Calculated properties

- hexagonal Ag1 In1 Sn2 [P-6m2, #187]: MACE-MPA-0 (machine-learned potential) cell volume per atom 27 A^3/atom
- tetragonal trimolybdenum phosphide [I-42m, #121]: MACE-MPA-0 (machine-learned potential) cell volume per atom 14 A^3/atom; vs measured: volume = 14.46 Å³/atom (173 K, diffraction)
- hexagonal Al1 As6 B5 [P-6m2, #187]: PBE+D3(BJ) cell volume per atom 19 A^3/atom
- hexagonal Al1 Bi2 Cu12 Zn1 [P-6m2, #187], uniaxial strain ε = -2.4% along [11-20]: PET-MAD-S 1.6 (machine-learned potential) cell volume per atom 14 A^3/atom
- dyscrasite (Ag3Sb) [Pmm2, #25], (001) biaxial strain, ε = +0.5%: PET-OMAD-S (machine-learned potential) cell volume per atom 19 A^3/atom; vs measured: unstrained Ag3Sb (Pmm2): volume = 18.69 Å³/atom (diffraction)
- rhombohedral Ca1 Mg1 [R-3m, #166], C2/m-ordered: MACE-MPA-0 (machine-learned potential) cell volume per atom 33 A^3/atom
- CoNiCu2 [Imm2], -1.5% uniaxial strain along [001]: EAM (force field) cell volume per atom 11 A^3/atom
- tetragonal ordered Sc0.8In0.2N [I4/m, #87], (100) biaxial strain, ε = -2.4%: DFT (PBE) cell volume per atom 11 A^3/atom
- CoNiGeSi [P21], -1.5% biaxial strain in the (100) plane: PET-OMat-S (machine-learned potential) cell volume per atom 12 A^3/atom
- CdSrCuO3 [Imm2]: SevenNet-l3i5 (machine-learned potential) cell volume per atom 14 A^3/atom
- rhombohedral Al2 Ga2 In1 N5 [R3m, #160], uniaxial strain ε = +3% along [1-100]: DFT (PBEsol) cell volume per atom 12 A^3/atom
- cubic barium zirconate [Pm-3m, #221], at 8 GPa, starting from the P4mm structure: PET-OMat-S (machine-learned potential) cell volume per atom 14 A^3/atom; vs measured: BaZrO3 (Pm-3m) at ambient pressure: volume = 14.73 Å³/atom (diffraction)
- ZrPtS4 [C2/m], +0.8% uniaxial strain along [001]: rVV10 cell volume per atom 21 A^3/atom
- monoclinic Ir1 Ni1 Ru2 [P2/m, #10]: DFT-LDA cell volume per atom 13 A^3/atom
- BaHfIr6Si4 [P6/mmm]: DFT (PBEsol) cell volume per atom 16 A^3/atom
- rock-salt lithium iodide: DFT-LDA cell volume per atom 24 A^3/atom; vs measured: volume = 27.00 Å³/atom (diffraction)
- orthorhombic Si4 Ta1 W1 [Cmmm, #65]: DFT (PBE) cell volume per atom 14 A^3/atom
- hexagonal germania [P6_422, #181]: LAK cell volume per atom 17 A^3/atom; vs measured: GeO2 (P42/mnm): volume = 9.26 Å³/atom (diffraction)
- rhombohedral Ag1 Al2 Cu4 Ni1 [R3m, #160], uniaxial strain ε = +1.6% along [11-20]: EAM (force field) cell volume per atom 14 A^3/atom
- orthorhombic Al1 Ga3 In1 N5 [Imm2, #44]: SevenNet-0 (machine-learned potential) cell volume per atom 12 A^3/atom
- monoclinic C1 Mo1 N1 Nb1 [C2, #5]: SevenNet-0 (machine-learned potential) cell volume per atom 11 A^3/atom
- Ag5NiSn2 [Pm], +1.2% biaxial strain in the (100) plane: DFT (PBEsol) cell volume per atom 17 A^3/atom
- trigonal Cd1 S1 Se1 Zn1 [P3m1, #156]: DFT (PBEsol) cell volume per atom 24 A^3/atom
- monoclinic ordered Ga0.5Al0.5Sb [Cm, #8]: DFT (PBE) cell volume per atom 30 A^3/atom
- cubic Cd3 F8 Sr1 [Pm-3m, #221], pressure: 8 GPa: DFT (r2SCAN) cell volume per atom 13 A^3/atom
- tetragonal N1 Zr2 [P4_2/mnm, #136]: DFT (PBE) cell volume per atom 16 A^3/atom
- rhombohedral Br4 Cs6 O1 [R-3c, #167], (10-10) biaxial strain, ε = -2.25%: DFT (PBEsol) cell volume per atom 41 A^3/atom
- trigonal C1 Ge3 [P3m1, #156]: MACE-MPA-0 (machine-learned potential) cell volume per atom 19 A^3/atom
- trigonal ditungsten carbide [P-31m, #162], (10-10) biaxial strain, ε = +2.4%: DFT (PBEsol) cell volume per atom 13 A^3/atom
- trigonal C3 Ge1 Si4 [P3m1, #156]: rev-vdW-DF2 cell volume per atom 13 A^3/atom
- Al5P3As2 [I-4m2], -1.5% biaxial strain in the (110) plane: GFN1-xTB (tight binding) cell volume per atom 21 A^3/atom
- Rb3CrF6 [I4/mmm]: LDA+U cell volume per atom 18 A^3/atom